We ran DD-RSH-CAM with spin-orbit coupling on rhombohedral Ba2BiTaO6 and found that its calculated energy gap is 3.70 eV. In the lab, Ba2BiTaO6 (R-3) shows a band gap of 3.2 eV (film, 40 nm, optical absorption).